First-principles data

Calculations on RbIF2 in R-3m with GGA-PBEsol (remark: without LO-TO splitting) yield a highest optical phonon frequency at Γ of 445 cm-1.

Calculations on ordered Hf0.375Ti0.625N in P2/m (under biaxial strain of +2% in the (001) plane) with PET-OMat-S (machine-learned potential) yield a cell volume per atom of 10.7 A^3/atom.

As measured, Sc2O3 (Ia-3) has a volume of 11.80 Å³/atom (diffraction). With MACE-MPA-0 (machine-learned potential), we obtain for Sc2O3 in P6/mmm a cell volume per atom of 15.2 A^3/atom.

Experimentally, HgSe (F-43m) has a shear modulus of 14.8 GPa (isotropic average of measured elastic constants), a C11 of 61 GPa (300 K), a C12 of 46.4 GPa (ultrasonic), a C44 of 22.7 GPa (zinc blende, 292 K, ultrasound) and a Poisson's ratio of 0.361 (isotropic average of measured elastic constants). Calculations on tiemannite (mercuric selenide) with SevenNet-0 (machine-learned potential) yield a G_Hill of 9.10 GPa, a Young's modulus E in the Hill approximation of 25.47 GPa, a single-crystal elastic constant C11 of 48.67 GPa, a single-crystal elastic constant C12 of 38.45 GPa, a single-crystal elastic constant C44 of 13.40 GPa and a Poisson's ratio νH in the Hill approximation of 0.399.

Calculations on ScInN2 in P4/mmm (+1% uniaxial strain along [001], other dimensions held) with DFT-LDA yield an E_strained − E_unstrained of 0.991 meV atom⁻¹ and a uniaxial stress (+ tensile, − compressive) of 3.147 GPa.

Calculations on HfVN2 in P4/mmm (spins alternating (110) planes) with GGA-PBEsol yield an electronic DOS in a window of about ±0.4 eV centered on the Fermi energy of 0.650 states/eV per atom, a largest single-site spin moment (m_max) of 1.109 μB and an energy difference E − EFM (reference initialized as FM) of -11.91 meV per V atom.

Calculations on Pb3STe2 in I4/mmm with r²SCAN yield a formation energy from the elements of -0.52 eV per atom.

With HSE03, we obtain for ordered FeSe0.5S0.5 in P-6m2 (keeping the Ti2SeS lattice) a calculated Eg of 0.00 eV.